LDA run on CsInCl2 [#63] finished: electron effective mass m* = 0.77 m₀
PBE run on ordered LiTa0.5Nb0.5O3 [#5] (remark: doubtful) finished: electron effective mass m* = 4.15 m₀
TPSS run on ordered Ge0.25Si0.75O2 [#65], +0.8% (001) biaxial strain finished: electron effective mass m* = 0.40 m₀
vdW-DF-C09 run on Y2Al5BN8 [#156], at a pressure of 6 GPa finished: electron effective mass m* = 0.38 m₀
LDA (VWN) run on PbSnBr4 [#166] finished: electron effective mass m* = 0.40 m₀
GLLB-SC run on CdI2-type HfS2, uniaxial strain ∥ [1-100]: +2% finished: electron effective mass m* = 0.62 m₀
revPBE run on β-NaFeO2-type ZnGeN2, -3% (001) biaxial strain finished: electron effective mass m* = 0.20 m₀
r2SCAN run on diamond (C) finished: electron effective mass m* = 0.38 m₀; vs observed: electron mass = 0.386 m_e (diamond, single crystal, conductivity, time-resolved cyclotron resonance)
r2SCAN run on LaYSc2O6 [#155], at a pressure of 8 GPa finished: electron effective mass m* = 0.91 m₀
PBE run on alpha-Ga2O3 [#167], +1% (0001) biaxial strain finished: electron effective mass m* = 0.20 m₀; vs observed: Ga2O3 (alpha (corundum, rhombohedral), R-3c): electron mass = 0.297 m_e (film, in the basal plane, infrared ellipsometry)
r2SCAN run on Li6SbBi [#166], under biaxial strain of +1% in the (0001) plane, other dimensions fixed finished: electron effective mass m* = 0.35 m₀
PBEsol run on KSc2AgSe4 [#10] (remark: doubtful) finished: electron effective mass m* = 0.60 m₀